1. LiSr2Fe3O6 (#69): PBE+U maximum spin magnetic moment on a single atom 3.620 Bohr magnetons
2. MnO (I-4m2): PBEsol+U maximum spin magnetic moment on a single atom 4.410 Bohr magnetons [lab value: MnO (rock-salt, Fm-3m): ordered moment 4.7 μB (for Mn)]
3. Ca2FeNbO6 (#123): LDA (remark: doubtful) maximum spin magnetic moment on a single atom 2.058 Bohr magnetons
4. BaMoP2O8 (#12), ε_[001] = -2%, uniaxial: PBEsol maximum spin magnetic moment on a single atom 1.659 Bohr magnetons, strain energy 1.637 meV atom⁻¹, uniaxial stress σ (positive in tension) -1.681 GPa [lab value: BaMoP2O8 (C2/m): ordered moment 1.42 μB (for Mo, with a calculated covalent form factor, at 1.5 K, by neutron diffraction, on a powder)]